Q: What does GGA-PBEsol give for Zn4MgS3Se2 (R3m)?
A: The volume is 21 Å³ per atom.

Q: What does GGA-PBEsol give for CoHf2 (Fm-3m)?
A: The volume is 19 Å³ per atom.

Q: What does GGA-PBEsol give for W3Ta2Ge2Si8 (Fmm2) (biaxially strained by +1% in the (001) plane)?
A: The volume is 14 Å³ per atom.

Q: What does SevenNet-0 (machine-learned potential) give for Ga2Al2SiO8 (C2/m)?
A: The volume is 10 Å³ per atom.

Task: estimate the SevenNet-0+D3(BJ) (machine-learned potential) result for ordered InP0.5As0.5 (Pmn21) (-1% uniaxial strain parallel to [100]).
Answer: volume 27 Å³ per atom

Task: estimate the GFN1-xTB (tight binding) result for Nb (Im-3m) (at 2 GPa).
Answer: volume 19 Å³ per atom
In experiments on Nb (Im-3m) at ambient pressure, the volume is 18.56 Å³/atom (diffraction).

Task: estimate the GGA-PBE result for cobalt nickel silicide (Co3Ni2Si10) (C2/m) (+1.5% uniaxial strain parallel to [010]).
Answer: volume 13 Å³ per atom

Task: estimate the rigid-ion Morse (force field) result for MgSiO3 (C2/m).
Answer: volume 9 Å³ per atom
Experiment gives MgSiO3 (Pbca) a volume of 10.42 Å³/atom (diffraction).

Q: What does MACE-MPA-0 (machine-learned potential) give for Hf2N2O (Cmc21) (remark: doubtful: it relaxed to a cell whose proportions differ from the given one's by over 8%)?
A: The volume is 18 Å³ per atom.

Task: estimate the GGA-PBE result for calcium manganese oxide (CaMnO3) (Pnma) (remark: not the ground state).
Answer: volume 11 Å³ per atom

Task: estimate the PET-OMAD-S (machine-learned potential) result for ordered In0.5Al0.5Sb (P3m1).
Answer: volume 32 Å³ per atom

Q: What does Stillinger-Weber (force field) give for Zn3CdS2Se2 (R3m) (biaxially strained by -1.2% in the (11-20) plane)?
A: The volume is 22 Å³ per atom.

Q: What does SevenNet-l3i5 (machine-learned potential) give for ordered Hf0.5Zr0.5O2 (Cmmm) (biaxially strained by -3% in the (001) plane)?
A: The volume is 13 Å³ per atom.

Task: estimate the GGA-PBE result for PdNi3Si4 (Pm) (-1% uniaxial strain along [100]).
Answer: volume 13 Å³ per atom

Q: What does SevenNet-l3i5 (machine-learned potential) give for aluminum niobium oxide (AlNbO4) (I-4m2)?
A: The volume is 12 Å³ per atom.

Q: What does r²SCAN give for SnHfZnMgO6 (R3) (-1.2% uniaxial strain parallel to [0001])?
A: The volume is 11 Å³ per atom.